Computed values

PBEsol predicts that the (100) surface of SrAuP [Immm] (4.3 Å film) has a calculated E_gap of 0.53 eV.
HSE06 predicts that the (110) surface of K3CrH6 [Fm-3m] (5.9 Å film) has a calculated E_gap of 3.61 eV.
LDA gives WRuCu2Al6 [Amm2] a calculated E_gap of 0.00 eV.
AM05 gives Fe5B2(100) [Cmmm] (7.2 Å film) a calculated E_gap of 0.00 eV.
PBEsol gives Ta5Ni [Cmmm] a calculated E_gap of 0.00 eV.
HSE06 gives chalcopyrite BeGeAs2(110) (7.6 Å film) a calculated E_gap of 0.95 eV.
r2SCAN predicts that the (100) surface of YCoSi [P4/nmm] (9.8 Å film) has a calculated E_gap of 0.00 eV.
Experiment gives CoSbS (Pbca) a band gap of 0.62 eV (single crystal, 10 K, absorption edge in optical conductivity). revTPSS predicts that CoSbS [P21/c] has a calculated E_gap of 0.00 eV.
MS0 predicts that Fr3KBr2Cl2 [Cmmm] has a calculated E_gap of 4.70 eV.
r2SCAN gives the (100) surface of HfTiNiSi2 [I-4m2] (9.5 Å film) a calculated E_gap of 0.00 eV.
r²SCAN+rVV10 predicts that V2Fe [P-3m1] has a calculated E_gap of 0.00 eV.
HSE12s predicts that a (100) film of Sc4TiAs5 (about 8 Å thick ({310} on the underlying cubic axes), with Lu for the outermost Sc) has a calculated E_gap of 0.00 eV.
r²SCAN+rVV10+SOC gives a two-dimensional structure of UO2F2 [R-3m] (2 layers) a calculated E_gap of 2.20 eV.
HSE06 predicts that CrTiSiN [R3m] has a calculated E_gap of 0.00 eV.
N12-SX gives ZrSi2O6 [C2/c] a calculated E_gap of 7.10 eV.
PBEsol gives Sc8InS4 [I4/m] a calculated E_gap of 0.00 eV.
Experiment gives LaNbO4 (monoclinic fergusonite, C2/c) a band gap of 4.35 eV (powder, UV-vis diffuse reflectance). HSE06 gives LaNbO4 [P2/c] a calculated E_gap of 5.00 eV.
HSE06 gives KMnCl3 [P4/mbm] (remark: not the ground state) a calculated E_gap of 3.93 eV.
HISS predicts that a two-dimensional structure of Pb2CdO2I2 [C2/m] (2 layers) has a calculated E_gap of 3.49 eV.
HSEsol gives a thin film exposing the (101) face of Y3Rh2Sn (about 10 Å thick (on the ordered crystal's own axes), with Pt for the outermost Rh) a calculated E_gap of 0.00 eV.
r2SCAN gives Ta4VSi [Amm2] a calculated E_gap of 0.00 eV.
PBEsol gives the (100) surface of BaZnInGa2 [Imm2] (11.3 Å film) a calculated E_gap of 0.00 eV.
HSE06 gives Mg2CdHgTe4(11-20) [P3m1] (4.6 Å film) a calculated E_gap of 3.00 eV.
r2SCAN predicts that Ti3CrN4 [R-3m] has a calculated E_gap of 0.00 eV.